At the HSE06 level, Ta3W4 in I4/mmm shows a calculated band gap of 0.00 eV.

According to r²SCAN, Fe2Ga2O5 in P-3m1 (spins alternating (11-20) planes) has a calculated band gap of 0.00 eV.

At the optB86b-vdW level, La3Se4 in R-3m shows a calculated band gap of 0.00 eV. In experiments on La3Se4 (Th3P4 type, I-43d), the band gap is 0 eV (a metal, no gap).

At the DD-RSH-CAM level, InGaAl5Sb7 in R3m shows a calculated band gap of 0.97 eV.

According to HSE06+D3(BJ), ZrSe3 in P21/m (+1% biaxial strain in the (001) plane) has a calculated band gap of 1.19 eV. Measurements on unstrained ZrSe3 (ZrSe3 type, P21/m) find an optical gap of 1.25 eV.

According to GGA-PBEsol, Co4Pt5Ni in P2/m has a calculated band gap of 0.00 eV.

At the PBEsol+SOC level, YbI2 in Pnma (on the lattice of EuI2) (remark: 4f levels left out) shows a calculated band gap of 3.09 eV.

At the MS-PBEl level, BaTi2AlO6 in Cm shows a calculated band gap of 0.36 eV.

According to LDA, LaLuAl2O6 in P4/mmm (at 12 GPa) has a calculated band gap of 3.21 eV.

According to r²SCAN, GdVO3 in Pm-3m (on the lattice of PrVO3) has a calculated band gap of 0.00 eV.

According to rev-vdW-DF2, TaCo2 in Fd-3m (at 6 GPa) has a calculated band gap of 0.00 eV.

According to GGA-PBEsol, PtAuPb2 in R-3m has a calculated band gap of 0.00 eV.

At the AM05 level, LiTaO2 in P-6m2 shows a calculated band gap of 0.00 eV.

At the HSE06 level, Sn3PtSSe7 in Cm shows a calculated band gap of 1.15 eV.

At the N12 level, antiperovskite Sr3SnO shows a calculated band gap of 0.00 eV.

At the evGW0@r²SCAN level, Cu3PSe4 in Pmn21 (+3% uniaxial strain along [100], other dimensions held) (remark: doubtful: the result may owe much to the strain of another method's geometry) shows a calculated band gap of 0.57 eV. Experimentally, unstrained Cu3PSe4 (Pmn21) has a band gap of 1.35 eV (optical band gap).

At the HSE06 level, AlBiTe in Pnma shows a calculated band gap of 1.53 eV.

At the HSEsol level, SbAs5S3Se6 in Cm (-1.5% uniaxial strain along [100]) shows a calculated band gap of 0.80 eV.

According to r²SCAN, MgZn3S2Se2 in R3m has a calculated band gap of 2.07 eV.

According to HSE06, Cd6S2SeTe3 in P3m1 (+2% uniaxial strain along [0001], other dimensions held) has a calculated band gap of 0.87 eV.

At the r²SCAN level, Ca3CePd4 in P4/mmm shows a calculated band gap of 0.00 eV.

According to LDA, Pt2Ag5Au5 in Pmmm has a calculated band gap of 0.00 eV.

At the HSE06 level, chalcopyrite AgGaSe2 (at 1 GPa) shows a calculated band gap of 1.47 eV. As measured, AgGaSe2 (chalcopyrite, I-42d) at ambient pressure has a band gap of 1.8 eV (298 K).

At the r²SCAN-L level, Cu4AuIn in C2/m shows a calculated band gap of 0.00 eV.

At the PBEsol+DMFT level, FeAgCu2 in I-4m2 shows a calculated band gap of 0.00 eV.

According to HSE06, Ga2Al3BN6 in R3 has a calculated band gap of 4.73 eV.

At the HSE06 level, CoNi2Sb8 in P-1 shows a calculated band gap of 0.00 eV.

According to r²SCAN, LiCa2AgCl6 in R3 (at 2 GPa) has a calculated band gap of 4.42 eV.

According to rev-vdW-DF2, S in C2/c (+4.5% shear strain between [010] and [001]) has a calculated band gap of 1.12 eV. Experimentally, unstrained S (Fddd) has a band gap of 2.5 eV.

At the HSE06 level, Sn5S2SeTe2 in C2/m (on the lattice of Pb5S2SeTe2) shows a calculated band gap of 0.30 eV.

At the HSE06+D3(BJ) level, TaWSSe3 in P-3m1 (at 4 GPa) shows a calculated band gap of 0.00 eV.

At the r²SCAN level, Li2Ga2Se3Te in C2 shows a calculated band gap of 2.50 eV.